When unstrained TiTe2 (P-3m1) is measured, the volume is 26.76 Å³/atom (diffraction). r2SCAN+D3(BJ) predicts that 1T-TiTe2 [P-3m1] (-0.8% biaxial strain in the (0001) plane) has an atomic volume of 27 A^3/atom.
DFT-PBEsol gives Fe2Co3Ni3 [Pmc2_1] (+5.4% shear strain between [001] and [010]) a nearest-neighbor distance averaged over all atoms of 2.427 Å, a shortest Co–neighbor distance in the first coordination shell of 2.411 Å and a first-shell Co bond distance (max.) of 2.513 Å.
MACE-MPA-0 (machine-learned potential) predicts that TaPd5 [F-43m] (remark: without LO-TO splitting) has a maximum zone-center phonon frequency (no LO-TO splitting) of 335 cm-1.
DFT-PBE predicts that GeBiInS4 [I-4m2] (at 2 GPa) has an atomic volume of 23 A^3/atom.